Calculated properties

AlCr7 (I4/mmm); SevenNet-0 (machine-learned potential); lowest zone-center optical phonon frequency (negative if imaginary) 76.41 cm-1
ordered BaCaZn0.5Cd0.5 (Amm2); r2SCAN-L (remark: doubtful: it includes the strain energy of another functional's geometry); heat of formation -0.16 eV/atom
In2Rh4HfSi (P4/mmm); optB88-vdW; cell volume per atom 16.0 Å³ per atom
Ag2AuCu5 (Amm2); PET-OMat-S (machine-learned potential); modulus of rigidity (Hill average) 32.83 GPa; Hill-averaged Young's modulus 90.52 GPa; Poisson's ratio νH in the Hill approximation 0.378; vL (polycrystal) 3.953 km s⁻¹; polycrystalline transverse sound velocity 1.748 km s⁻¹; Debye temperature (elastic) 243.1 K
Fe2LiB2 (I4/mmm); DFT-LDA; net magnetization 0.00 μB per atom
SiGe4C3 (I-42m), (100) plane strained biaxially by +1.5%; GFN1-xTB (tight binding); E_strain 4.170 meV per atom; average in-plane stress (tensile positive) 2.894 GPa
FeN3O3Br (P63mc); DFT-LDA (remark: doubtful); hole effective mass (harmonic mean over directions) 3.307 m₀
WCoY2O6 (R-3), opposite spins on successive (10-11) layers; DFT (r2SCAN) (remark: doubtful: the cells may differ in a second way, such as a distortion that only some of them made, so their differences needn't come from the stated change); E − E(FM start) -65.94 meV per Co atom
Ni7Ge2Si2 (P3m1), under 9 GPa; DFT (r2SCAN); unit cell dimension a 3.841 angstrom; length of lattice vector c 9.653 angstrom; ρ 8.242 g/cm^3; mean nearest-neighbour (NN) spacing 2.278 angstrom; minimum first-shell coordination distance d_min of Ge 2.218 angstrom; maximum first-shell bond length around germanium 2.572 angstrom
Ag4Co (Ibam), +0.75% uniaxial strain along [100]; DFT (PBEsol); DOS within ~0.2 eV of EF 0.717 states/eV per atom; spin polarization near the Fermi level -58.94 %; largest on-site spin moment 1.650 μB; E_strain 0.152 meV per atom; uniaxial stress σ (positive in tension) 0.368 GPa
B1 PbTe; r2SCAN+rVV10; calculated Eg 1.03 eV [expt.: band gap 0.29 eV (NaCl type, at L)]
ordered Mg0.25Hg0.75S0.25Te0.75 (R3m); DFT (PBEsol); compression modulus 42 GPa
Ca2SrAs2 (P-3m1); hybrid DFT (HSE06); calculated Eg 2.20 eV
InAs (P63/mmc); r2SCAN-L; cell volume per atom 23.6 Å³ per atom [expt.: InAs (F-43m): volume 27.79 Å³/atom (diffraction)]
Ta9Cu (Cmmm), at 3 GPa; EAM (force field); cell volume per atom 17.2 Å³ per atom
Ni5Pr (P6/mmm), +2.4% (0001) biaxial strain, out-of-plane dimension fixed; DFT (PBEsol); average in-plane stress (tensile positive) 5.957 GPa